Calculated properties

Task: estimate the r2SCAN result for MgCdZn5Te7 (space group R3m, rhombohedral).
Answer: atomic volume 30.2 Å3/atom

Q: What does SG4 give for ZrS2 (space group R-3m)?
A: The calculated minimum direct band gap is 1.549 eV.

Task: estimate the PBEsol result for KMgAsCl6 (space group P312) (on the lattice of KMgSbCl6) (remark: without LO-TO splitting).
Answer: maximum zone-center phonon frequency (no LO-TO splitting) 292 cm^-1

Task: estimate the HSE06 result for RbKBr2F2 (space group Cmcm, orthorhombic).
Answer: bulk modulus B 20 GPa

Q: What does r2SCAN give for Cd2PbZnSTe3 (space group Amm2)?
A: The calculated E_g is 0.48 eV.

Task: estimate the PBEsol result for MgCu2SiS4 (space group I-42m, tetragonal) (under biaxial strain of +2.25% in the (001) plane) (remark: without LO-TO splitting).
Answer: maximum zone-center phonon frequency (no LO-TO splitting) 485 cm^-1

Measurements on SnS (Pnma) find a band gap of 1.07 eV (orthorhombic, ceramic).
Task: estimate the ωB97X result for α-stannous sulfide (space group Pnma, orthorhombic).
Answer: calculated E_g 5.37 eV

Q: What does PBEsol+DMFT give for PdNiBr6 (space group R-3, rhombohedral) (remark: not the ground state)?
A: The calculated E_g is 0.68 eV.

Q: What does LDA give for YTlSSe (space group P-6m2, hexagonal) (-3.6% [0001] uniaxial strain)?
A: The lowest Γ-point phonon frequency excluding acoustic modes (imaginary reported as negative) is 42.14 cm^-1.

Task: estimate the r2SCAN result for CsLi2F3 (space group I4/mmm, tetragonal).
Answer: density 4.199 g/cm³, average nearest-neighbor distance ⟨d_NN⟩ 2.129 angstrom and average distance d_avg from Li to the 5 nearest atoms 2.055 angstrom

Q: What does AM05 give for Pb2TiNbO6 (space group P4/mmm, tetragonal)?
A: The electronic density of states near the Fermi level (within about 0.2 eV) is 0.245 states/eV per atom.

Q: What does BEEF-vdW give for SrMgPtGe2 (space group I-4m2, tetragonal) (under biaxial strain of +2.25% in the (001) plane)?
A: The calculated E_g is 0.00 eV.

Measurements on unstrained Sr2GeSe4 (Ama2) find a band gap of 2.0 eV (optical).
Task: estimate the LDA result for Sr2GeSe4 (space group P21/m, monoclinic) (in the unit cell of Sr2GeS4).
Answer: calculated minimum direct band gap 1.148 eV

Q: What does r2SCAN give for Ge13C (space group I-4m2, tetragonal) (under biaxial strain of -2% in the (001) plane)?
A: The atomic volume is 20.6 Å3/atom.

Task: estimate the MEAM (force field) result for VPd3 (space group Pm-3m, cubic) ((111) biaxial strain, ε_∥ = +2.4%, ε_⊥ = 0) (remark: not the ground state).
Answer: strain energy per atom 23.57 meV per atom and average in-plane stress (tensile positive) 10.06 GPa

Experimentally, CF4 (C2/c) has a volume of 13.32 Å³/atom (diffraction).
Q: What does BEEF-vdW give for alpha-perfluoromethane (remark: doubtful: the pseudopotential, basis or grid may have caused an error)?
A: The atomic volume is 13.2 Å3/atom.

Task: estimate the GFN1-xTB (tight binding) result for In2Al3P5 (space group I-4m2, tetragonal) (remark: without LO-TO splitting).
Answer: maximum zone-center phonon frequency (no LO-TO splitting) 391 cm^-1

Q: What does PBEsol give for MnNiIrPt (space group Pmmm)?
A: The enthalpy of formation is -0.16 eV atom⁻¹.

Q: What does PBEsol give for Y3Ni2Ag (space group P4/mmm) (remark: without LO-TO splitting)?
A: The maximum zone-center phonon frequency (no LO-TO splitting) is 183 cm^-1.

Q: What does SG4 give for BeCd3S2Se2 (space group R3m) (on the lattice of BeZn3S2Se2)?
A: The calculated E_g is 1.34 eV.

Q: What does PET-OMAD-S (machine-learned potential) give for Hf2B3C (space group Imm2)?
A: The enthalpy of formation is -0.77 eV atom⁻¹.

Task: estimate the PBEsol result for Mg2Cd2SeTe3 (space group Amm2, orthorhombic).
Answer: lowest Γ-point phonon frequency excluding acoustic modes (imaginary reported as negative) 28.51 cm^-1

Q: What does PBEsol give for CaMg2S3 (space group Immm, orthorhombic) (remark: doubtful)?
A: The m_e* is 0.44 mₑ.

Task: estimate the PET-MAD-S 1.6 (machine-learned potential) result for Sc2ZrRu3Si3 (space group Amm2).
Answer: Hill shear modulus 96.81 GPa, Hill-averaged Young's modulus 241.1 GPa, ν (Hill average) 0.245, longitudinal wave speed c_L in a polycrystal 6.519 km s⁻¹, transverse sound velocity v_t of the polycrystalline aggregate 3.788 km s⁻¹ and Debye temperature derived from elastic moduli 501.4 K

Task: estimate the PBEsol result for CaCdZnO3 (space group P21/m, monoclinic) (remark: doubtful: two programs disagree under PBEsol).
Answer: ε(0) 24.5

Task: estimate the r2SCAN result for AlB4N3P2 (space group R3m, rhombohedral) (under biaxial strain of -3% in the (0001) plane).
Answer: a 2.872 angstrom, lattice parameter c 36.37 angstrom, density 3.339 g/cm³, average nearest-neighbor distance ⟨d_NN⟩ 1.696 angstrom, minimum first-shell coordination distance d_min of B 1.545 angstrom and distance from B to its farthest first-shell neighbor 1.961 angstrom

Q: What does vdW-DF2 give for Li2InAlSe4 (space group I-4, tetragonal)?
A: The atomic volume is 26.8 Å3/atom.

Measurements on Se (P21/c) find a volume of 30.28 Å³/atom (diffraction).
Q: What does PET-OMAD-S (machine-learned potential) give for elemental selenium (space group C2, monoclinic)?
A: The atomic volume is 24.0 Å3/atom.

Q: What does SevenNet-l3i5 (machine-learned potential) give for SrSnP2O8 (space group P-3) (remark: without LO-TO splitting)?
A: The maximum zone-center phonon frequency (no LO-TO splitting) is 1119 cm^-1.

Task: estimate the r²SCAN+SOC result for Cs2Pb2Br3Cl3 (space group Cm).
Answer: enthalpy of mixing ΔH_mix from the Cmcm end members CsPbBr3 and CsPbCl3 2.965 meV per atom

Q: What does LDA give for LiScS2 (space group P-3m1)?
A: The calculated E_g is 1.22 eV.

Task: estimate the HSE06 result for TiNbMoZn (space group P4mm) (-1% uniaxial strain along [001]) (remark: without LO-TO splitting).
Answer: maximum zone-center phonon frequency (no LO-TO splitting) 288 cm^-1